NiPS (P21/c), (010) surface, 10.9 Å film; MACE-MPA-0 (machine-learned potential); E$_{surf}$: 0.5 J/m^2
Ti$_{4}$Pd$_{4}$Zn (I4/mmm), neutral V$_{\mathrm{Ti}}$ center, 27-atom cell, μ$_{i}$ = μ$_{i}$(pure element); vdW-DF2 (remark: doubtful: it includes the strain energy of another functional's geometry); E$_{f}$: 0.9 eV
hexagonal iron germanide (P6/mmm); DFT (r2SCAN); density of states N(E) averaged over approximately E$_{F}$ ± 0.4 eV: 0.571 states/eV per atom; spin polarisation in the vicinity of the Fermi level: -7.17 %; highest spin moment of any atom: 2.107 μ_B [expt.: ordered moment 1.5 μB (B35-type hexagonal kagome (CoSn type), single crystal, for Fe, neutron scattering)]
(010) WMoGe$_{2}$Si$_{2}$ surface (Amm2), 4.6 Å thick; DFT (r2SCAN); workfunction: 4.4 eV
Cd$_{5}$ZnSTe$_{5}$ (P3m1), In$_{\mathrm{Cd}}$ center (site 4 of 5), 1 out of 15; optB88-vdW (remark: doubtful: the moment doesn't fit the electron count, so bands are partly filled on this k-mesh); net magnetic moment of the simulation cell (spin only): 0.778 μ_B; highest spin moment of any atom: 0.231 μ_B
Cu$_{3}$Sn, (0001)-cut slab, ca. 8 Å thick, outermost tin exchanged for aluminum; AM05; workfunction: 4.7 eV
YNbO$_{4}$ (yttrium niobate) (P2/c), (010) slab, 5.4 Å thick; DFT (LDA); calculated min. direct gap: 3.833 eV [expt.: bulk YNbO4 (C2/c): band gap 4.1 eV]
skutterudite iridium triarsenide; B1WC; calculated widest gap in the density of states around E$_{F}$: 0.901 eV; calculated energy gap between occupied and unoccupied states: 0.901 eV
(010) ZrRhAs surface (Pnma), 5.9 Å thick; WC; density of states N(E) averaged over approximately E$_{F}$ ± 0.2 eV: 0.630 states/eV per atom
CdSn$_{5}$Te$_{6}$ (C2/m); OFR2; calculated energy gap between occupied and unoccupied states: 0.000 eV
ULa2O6 (P-3m1), (11-20) surface, 5.9 Å film; HISS+SOC; E$_{vac}$ − E$_{CBM}$: 2.7 eV
titanite-type CaGe$_{2}$O$_{5}$ (C2/c), K$_{\mathrm{Ca}}$ center, 1 out of 4; hybrid DFT (HSE06); lattice constant a: 6.664 Å; b-axis length: 8.812 Å; unit cell dimension c: 7.063 Å; average distance from the dopant site to its 7 nearest neighbors: 2.606 Å; relative change in mean atomic volume: 2.865 %
BaRhBiO6 (P312), neutral O vacancy, 27-atom cell, from the pure elements; vdW-DF2 (remark: doubtful: it includes the strain energy of another functional's geometry); E$_{f}$: 1.5 eV
Bi$_{2}$Sb$_{2}$S$_{3}$Te$_{3}$, neutral V$_{\mathrm{Bi}}$ center in a sheet, supercell size: 20 atoms; hybrid DFT (HSE06) (remark: doubtful); workfunction: 5.5 eV
Y$_{5}$Se$_{5}$S$_{2}$ (C2/m); DFT (r2SCAN); lattice constant a: 13.24 Å; b-axis length: 3.947 Å; unit cell dimension c: 11.92 Å
Ag$_{7}$Al (P-1), neutral H$_{\mathrm{i}}$ center, 24-site supercell, μ_Ag at the Ag-rich limit; DFT (r2SCAN); E$_{f}$: 0.8 eV
La$_{3}$AlTl$_{3}$Sn$_{2}$ (Cm); DFT (PBEsol); volume: 28 A^3/atom
wurtz-stannite MgCu$_{2}$SiS$_{4}$, Sc$_{\mathrm{Cu}}$ center, 1 out of 8; r2SCAN+rVV10; net magnetic moment of the simulation cell (spin only): 1.952 μ_B; highest spin moment of any atom: 0.582 μ_B
HfO$_{2}$ (hafnia) (P4$_{2}$/nmc), vanadium atom occupying a hafnium lattice site, 25% V substitution; vdW-DF-cx; calculated energy gap between occupied and unoccupied states: 0.000 eV
ordered Ga$_{0.5}$Al$_{0.5}$Sb (I-42d); DFT (r2SCAN); lattice constant a: 6.156 Å; unit cell dimension c: 12.31 Å
TiMo$_{2}$ (I4/mmm); MVS; density of states N(E) averaged over approximately E$_{F}$ ± 0.2 eV: 0.802 states/eV per atom; mean Fermi velocity ⟨v$_{F}$⟩: 4.790 10⁵ m/s
α-La$_{2}$W$_{2}$O$_{9}$, Ag$_{\mathrm{W}}$ center (5-fold site), 1 out of 4; hybrid DFT (HSE06); calculated widest gap in the density of states around E$_{F}$: 2.099 eV; calculated energy gap between occupied and unoccupied states: 2.099 eV; net magnetic moment of the simulation cell (spin only): 1 μ_B; highest spin moment of any atom: 0.809 μ_B
rock-salt indium(III) phosphide, Hf$_{\mathrm{In}}$ center, 6.25% Hf substitution; hybrid DFT (HSE06); density of states N(E) averaged over approximately E$_{F}$ ± 0.4 eV: 0.317 states/eV per atom
Y$_{3}$NiAl$_{3}$ (P-1), neutral Ni$_{\mathrm{i}}$ center, 28-atom cell, μ$_{i}$ = μ$_{i}$(pure element); vdW-DF-C09 (remark: doubtful: it includes the strain energy of another functional's geometry); E$_{f}$: 0.0 eV